{"formula": "cubic perovskite TiMgO3", "xc": "SCAN", "atomic volume [Å³/atom]": 11.1, "experimental value": "TiMgO3 (R-3): volume 10.25 Å³/atom (diffraction)"}
{"formula": "fluorite CeO2", "xc": "DFT (LDA)", "atomic volume [Å³/atom]": 12.9, "experimental value": "volume 13.19 Å³/atom (295 K, diffraction)"}
{"formula": "Ga4C", "sg": "No. 166", "xc": "DFT (r2SCAN)", "atomic volume [Å³/atom]": 18.6}
{"formula": "FeSi-type CoSi", "xc": "SCAN", "atomic volume [Å³/atom]": 10.4}
{"formula": "WMo2ReS8", "sg": "P-6m2", "case": "+1% uniaxial strain along [11-20]", "xc": "GFN1-xTB (tight binding)", "atomic volume [Å³/atom]": 17.5}
{"formula": "AlGa2N2Sb", "sg": "No. 156", "xc": "DFT-PBEsol", "atomic volume [Å³/atom]": 15.7}
{"formula": "pyrochlore Zr2Lu2O7", "sg": "No. 227", "xc": "MACE-MPA-0 (machine-learned potential)", "atomic volume [Å³/atom]": 13.0}
{"formula": "W3NbSi8", "sg": "No. 65", "case": "+2% uniaxial deformation along [010]", "xc": "DFT-PBEsol", "atomic volume [Å³/atom]": 13.8}